Computed values

Task: estimate the MACE-MPA-0+D3(BJ) (machine-learned potential) result for CuBiPCl (P3m1) (remark: doubtful: it relaxed to a cell whose proportions differ from the given one's by over 8%).
Answer: lowest zone-centre optic mode frequency (negative when imaginary) 43.51 cm⁻¹

Task: estimate the DFT (LDA) result for PbHgS2 (R-3m) (4 GPa).
Answer: computed energy band gap 0.00 eV

Task: estimate the PET-OMat-S (machine-learned potential) result for PdGe (F-43m).
Answer: ΔEf -0.02 eV atom⁻¹

Q: What does PBE+D3(BJ) give for WNb2ReS8 (P-6m2)?
A: The mean atomic volume is 17.8 A^3/atom.

Task: estimate the DFT-PBE result for Nb2HfCN2 (I4/mmm).
Answer: electronic DOS g(EF) 0.434 states/eV per atom

Q: What does PET-OMat-S (machine-learned potential) give for Pd3Ag2Cu7 (P-4m2)?
A: The G_Hill is 44.82 GPa, the VRH-averaged elastic modulus E is 121.3 GPa, the elastic stiffness constant C11 is 166.5 GPa, the elastic stiffness constant C12 is 127.6 GPa, the elastic stiffness constant C13 is 117.7 GPa and the elastic stiffness constant C33 is 176.7 GPa.

Q: What does r2SCAN+D3(BJ) give for AlBN2 (Imm2) (+0.8% [010] uniaxial strain)?
A: The lattice parameter a is 2.667 Å, the unit-cell edge length b is 25.34 Å, the length of lattice vector c is 4.539 Å, the density ρ is 2.849 g/cm^3, the average nearest-neighbor distance is 1.622 Å and the minimum distance from N to its nearest neighbors is 1.471 Å.

Task: estimate the HSE06@PBE result for fergusonite YNbO4 (+0.75% [001] uniaxial strain).
Answer: computed minimum vertical band gap 5.776 eV
As measured, unstrained YNbO4 (C2/c) has a band gap of 4.4 eV (transmittance).

Q: What does DFT (r2SCAN) give for Ga7AlN8 (Cm)?
A: The mean atomic volume is 11.3 A^3/atom.

Task: estimate the DFT-PBEsol result for Co2Cu3Al2 (R3m) (+1% (0001) biaxial strain, out-of-plane dimension fixed).
Answer: DOS within ~0.2 eV of EF 0.764 states/eV per atom, spin polarization around the Fermi energy -49.77 %, maximum spin magnetic moment on a single atom 1.634 μ_B, E(ε) − E(0) 2.493 meV/atom and average in-plane normal stress (+ tensile, − compressive) 3.418 GPa

Q: What does PBE0@PBE give for In4AsP3 (P-43m)?
A: The computed minimum vertical band gap is 1.390 eV.

Q: What does DFT-PBEsol give for HgBa2CuO4 (P4/mmm) (+1% [100] uniaxial strain)?
A: The length of lattice vector c is 9.553 Å, the density ρ is 6.976 g/cm^3, the average nearest-neighbor distance is 2.138 Å, the minimum distance from Ba to its nearest neighbors is 2.693 Å and the d_max from Ba to its first coordination shell is 2.891 Å.
Experiment gives unstrained HgBa2CuO4 (P4/mmm) a = 3.872, c = 9.486 Å (polycrystal, X-ray powder diffraction).

Task: estimate the PBE+U result for Sr4Co6SO16 (Fmm2).
Answer: computed gap between occupied and unoccupied bands at the sampled k-points (may overestimate the band gap, reported as 0 below 0.1 eV) 1.17 eV

Task: estimate the PBE+D3(BJ) result for InBN2 (R3).
Answer: computed energy band gap 0.00 eV

Q: What does PET-OMat-S (machine-learned potential) give for HfZr4N5 (R-3m)?
A: The G_Hill is 130.3 GPa, the VRH-averaged elastic modulus E is 330.7 GPa, the elastic stiffness constant C11 is 403.4 GPa, the elastic stiffness constant C12 is 143.3 GPa, the elastic stiffness constant C13 is 170.8 GPa and the elastic stiffness constant C33 is 371.8 GPa.

Task: estimate the DFT-PBEsol result for SiGe3O8 (Immm) (-3% biaxial strain parallel to (001)).
Answer: d_max from O to its first coordination shell 1.935 Å and strain perpendicular to the (001) plane 0.991 %

Q: What does DFT-PBEsol give for Ti4CN3 (Pm-3m) (10 GPa)?
A: The DOS within ~0.2 eV of EF is 0.349 states/eV per atom.

Q: What does hybrid DFT (HSE06) give for NaMnH3 (Pm-3m) (+1.5% biaxial strain in the (111) plane, other dimensions held) (remark: not the ground state)?
A: The net magnetization is 0.00 μ_B/atom.

Q: What does BLYP give for Ag3CuNi2Sn2 (P-4m2) (-1.6% biaxial strain parallel to (001)) (remark: doubtful: it relaxed to a cell whose proportions differ from the given one's by over 8%)?
A: The computed energy band gap is 0.00 eV.

Q: What does HSEsol give for Cd3SeTe2 (Imm2)?
A: The computed energy band gap is 1.22 eV.

Task: estimate the PET-MAD-S 1.6 (machine-learned potential) result for zinc-blende BP (+0.8% biaxial strain parallel to (001)).
Answer: mean atomic volume 11.8 A^3/atom
In the lab, unstrained BP (F-43m) shows a volume of 11.68 Å³/atom (diffraction).

Q: What does DFT-PBEsol give for L10 FePt (P4/mmm) (at 1.5 GPa)?
A: The net magnetization is 1.60 μ_B/atom.
In the lab, FePt (P4/mmm) at ambient pressure shows a net moment of 1.7 μB/atom.

Q: What does PBE+D3(BJ) give for NbSnS2Se2 (P3m1)?
A: The DOS within ~0.2 eV of EF is 0.389 states/eV per atom.

Task: estimate the DFT-PBE result for rutile ZnF2 (P42/mnm) (+3% uniaxial strain along [001], other dimensions held) (remark: doubtful).
Answer: directionally averaged hole effective mass (harmonic mean) 1.702 m_e

Task: estimate the DFT-PBEsol result for TaTi3Si4 (Pmmm) (+1.5% [100] uniaxial strain).
Answer: computed energy band gap 0.00 eV

Q: What does DFT-PBEsol give for ZrTiV2O8 (C222) (-1.5% uniaxial strain along [100])?
A: The lattice parameter a is 5.275 Å, the unit-cell edge length b is 9.807 Å, the length of lattice vector c is 5.402 Å, the density ρ is 4.384 g/cm^3, the average nearest-neighbor distance is 1.912 Å and the minimum distance from V to its nearest neighbors is 1.904 Å.

Task: estimate the DFT (r2SCAN) result for PbMoO5 (Amm2) (remark: doubtful).
Answer: electron effective mass m* 0.25 m_e

Q: What does MACE-MPA-0 (machine-learned potential) give for a sheet of SnBiInTe4 (-0.75% biaxial strain in its plane)?
A: The E(ε) − E(0) is 0.714 meV/atom and the average in-plane stress (tensile positive) is -0.648 N/m.

Task: estimate the PBE+D3(BJ) result for TeSe (P3_221) (+1.6% biaxial strain parallel to (0001)) (remark: without LO-TO splitting).
Answer: maximum zone-center phonon frequency (no LO-TO splitting) 174 cm⁻¹

Task: estimate the PET-OMAD-S+D3(BJ) (machine-learned potential) result for MgZn4S5 (R3m) (+3% (0001) biaxial strain, out-of-plane dimension fixed).
Answer: E(ε) − E(0) 18.28 meV/atom and average in-plane normal stress (+ tensile, − compressive) 4.744 GPa

Q: What does DFT-PBEsol give for HfTiO2 (R-3m) (at 10 GPa)?
A: The lattice parameter a is 2.855 Å, the length of lattice vector c is 17.08 Å, the density ρ is 10.68 g/cm^3, the average nearest-neighbor distance is 2.146 Å, the minimum distance from Ti to its nearest neighbors is 2.112 Å and the d_max from Ti to its first coordination shell is 2.112 Å.

Q: What does DFT-PBE give for tetragonal ZrO2 (+2.4% biaxial strain parallel to (001))?
A: The lattice parameter a is 3.710 Å, the length of lattice vector c is 5.235 Å, the density ρ is 5.680 g/cm^3, the average nearest-neighbor distance is 2.102 Å, the minimum distance from Zr to its nearest neighbors is 2.102 Å and the d_max from Zr to its first coordination shell is 2.102 Å.
Measurements on unstrained ZrO2 (tetragonal, P42/nmc) find a = 5.11 Å (face-centred fluorite-type cell) and a density of 6.1 g/cm³.